SrCa$_{3}$S$_{4}$ (#123), uniaxially strained by +0.75% along [110] | HSE06 | volume: 24.4 Å³ per atom
NiAuCu2 (R3m) | HISS (remark: doubtful) | volume: 13.7 Å³ per atom
Ga5As2Sb3 (R3m) | PBEsol | volume: 26.2 Å³ per atom
Ca$_{2}$Ga$_{2}$Al$_{2}$Se$_{3}$S$_{5}$ (#1) | r2SCAN+rVV10 | volume: 23.7 Å³ per atom
RuAsSe (#14) | optB88-vdW | volume: 18.5 Å³ per atom
Heusler MnIr2Al (Fm-3m) | r2SCAN+rVV10 | volume: 13.6 Å³ per atom
YRh$_{2}$GeAs (#107) | MACE-MPA-0 (machine-learned potential) | volume: 17.8 Å³ per atom
K$_{2}$RuO$_{2}$F (#164) | r2SCAN | volume: 14.0 Å³ per atom
SrCuGe (#194), (11-20) biaxial strain, ε = +0.8% | PET-MAD-S 1.6 (machine-learned potential) | volume: 23.5 Å³ per atom
IrSbTe (#198) | HSE06 | volume: 21.9 Å³ per atom
Rb2KTcO4 (I-4), at 10 GPa | PBEsol | volume: 16.0 Å³ per atom
Tl$_{2}$SnPbS$_{3}$ (#8) | PBEsol | volume: 26.4 Å³ per atom
LaNi$_{2}$P$_{2}$ (#139) | BEEF-vdW | volume: 15.6 Å³ per atom [expt.: volume = 15.47 Å³/atom (diffraction)]
CaRuPdIn (#216) | HISS+SOC | volume: 18.0 Å³ per atom
V2ZrS5Te (P3m1) | r2SCAN+rVV10 | volume: 20.6 Å³ per atom
CsICl$_{2}$ (#166) | HSE06 | volume: 37.8 Å³ per atom [expt.: volume = 35.27 Å³/atom (diffraction)]